magnetite (iron(II,III) oxide) (Fd-3m, No. 227), +3% uniaxial strain along [001] | r2SCAN+rVV10 | mean atomic volume: 10.8 Å^3/atom; vs experimental value: unstrained Fe3O4 (Fd-3m): volume = 10.58 Å³/atom (293 K, diffraction)
Ge2Sn (P4/nmm) | GGA-PBEsol | ρ0λ along c: 7.251 10⁻¹⁶ Ω m²
TaVS5 (P-1, No. 2) | PET-MAD-S 1.6 (machine-learned potential) | Hill-averaged shear modulus GH: 50.05 GPa | E_VRH: 117.6 GPa | Poisson's ratio νH in the Hill approximation: 0.175 | aggregate compressional wave velocity VP: 5.100 km/s | transverse elastic wave velocity in the polycrystal: 3.201 km/s | Debye temperature from elastic constants: 392.9 K
TiPtSi (P63mc, No. 186) | GGA-PBEsol | density of electronic states g(E) within roughly 0.2 eV on either side of the Fermi level: 0.336 states/eV per atom | Hill-averaged shear modulus GH: 75.62 GPa | E_VRH: 198.6 GPa | total energy with respect to the F-43m structure: -1.06 meV per atom | Poisson's ratio νH in the Hill approximation: 0.313 | aggregate compressional wave velocity VP: 5.273 km/s
CZTS (I-4, No. 82), -1.2% biaxial strain in the (001) plane | LDA+U | calculated smallest direct gap: 0.516 eV
LaSbS2F2 (Pmn21) | r2SCAN+D3(BJ) (remark: without LO-TO splitting) | highest optical phonon frequency at Γ: 382 cm^-1
La2PtCu (Amm2, No. 38), -1.2% biaxial strain in the (100) plane | HSE | minimum optical phonon frequency ω_min at the Γ point (imaginary modes negative): 70.46 cm^-1
spinel magnesium scandium selenide (Fd-3m, No. 227) | HSE (remark: without LO-TO splitting) | highest optical phonon frequency at Γ: 302 cm^-1
AgErS2 (R-3m, No. 166) | GGA-PBEsol | density of electronic states g(E) within roughly 0.2 eV on either side of the Fermi level: 1.488 states/eV per atom | mean Fermi velocity ⟨vF⟩: 0.619 10⁵ m/s | DOS spin polarization near EF: -85.88 % | maximum spin magnetic moment on a single atom: 2.682 Bohr magnetons
C2ClNO (P-1, No. 2) | PBEsol+D3(BJ) | calculated smallest direct gap: 3.119 eV
BaTiS3 (R-3c) | MACE-MPA-0 (machine-learned potential) | mean atomic volume: 22.4 Å^3/atom; vs experimental value: BaTiS3 (P63/mmc): volume = 22.92 Å³/atom (diffraction)
CaPdO3 (Cmcm) | GGA-PBEsol (remark: doubtful: two programs disagree under PBEsol; without LO-TO splitting) | highest optical phonon frequency at Γ: 622 cm^-1
NbZn2 (Immm), on the lattice of NbPd2 | HSE03 | calculated E_gap: 0.00 eV
Ba2AsCl (P4/mmm, No. 123) | HSE | E_form: -1.82 eV/atom
CaVO2H (P4/mmm, No. 123) | SOGGA (remark: not the ground state; doubtful) | E_form: -2.02 eV/atom
tin disulfide (Pbcn, No. 60) | r²SCAN | minimum optical phonon frequency ω_min at the Γ point (imaginary modes negative): 51.35 cm^-1
Na4RaP2 (R-3m, No. 166), -1% uniaxial strain along [1-100] | r2SCAN+D3(BJ)+SOC | E_strain: 0.518 meV per atom | stress along the uniaxial loading direction (positive for tension): -0.659 GPa
Li2SrCaSb2 (P-3m1, No. 164) | GGA-PBEsol | mean atomic volume: 25.4 Å^3/atom
AgCu (P4/nmm, No. 129) | HSE (remark: doubtful) | mean Fermi velocity ⟨vF⟩: 13.82 10⁵ m/s
Mo2WB6 (R-3m) | HSE | mean atomic volume: 8.7 Å^3/atom
AuGeAs (R3m, No. 160) | MS2 | mean atomic volume: 23.7 Å^3/atom
Ge6S3Se2Te (C2/m, No. 12) | GGA-PBEsol | mean atomic volume: 21.2 Å^3/atom
Ba2AuAl2 (R-3m) | r²SCAN | calculated E_gap: 0.00 eV
YVOSe2 (C2/m, No. 12) | MS0 | net magnetic moment μ: 0.40 Bohr magnetons per atom
BaNiZnH6 (P-6m2, No. 187) | DFT-LDA | calculated E_gap: 0.00 eV
Zr2Ru (P-3m1) | WC | density of electronic states g(E) within roughly 0.2 eV on either side of the Fermi level: 1.190 states/eV per atom
Ga7P3As2Sb2 (R3m) | HISS | calculated E_gap: 0.69 eV
Sr2HfS4 (I4/mmm) | GGA-PBEsol | E_form: -1.87 eV/atom
NbIrLi (P-62m, No. 189) | PET-OMat-S (machine-learned potential) (remark: without LO-TO splitting) | highest optical phonon frequency at Γ: 498 cm^-1
NaBiSeTe (R3m, No. 160) | PET-MAD-S 1.6+D3(BJ) (machine-learned potential) | minimum optical phonon frequency ω_min at the Γ point (imaginary modes negative): 68.07 cm^-1
InGa3P3Sb (P3m1, No. 156), +1.6% biaxial strain in the (11-20) plane | HSE | calculated E_gap: 0.23 eV
monoclinic gallium(III) sulfide (Cc, No. 9), +2.4% biaxial strain in the (001) plane, other dimensions held | GGA-PBEsol | minimum optical phonon frequency ω_min at the Γ point (imaginary modes negative): 68.75 cm^-1 | average high-frequency dielectric constant: 6.057 | directionally averaged long-wavelength refractive index: 2.461; vs experimental value: unstrained Ga2S3 (γ, F-43m): electronic permittivity = 5.8 (298 K, infrared reflectivity)